{"compound": "PdNi2", "space_group": "I4/mmm", "system": "spins alternating (110) planes", "method": "PBE", "volume [Å³ per atom]": 12.4}
{"compound": "3C-aluminium nitride", "method": "r2SCAN+D4", "volume [Å³ per atom]": 10.3, "experiment": "AlN (P63mc): volume = 10.43 Å³/atom (diffraction)"}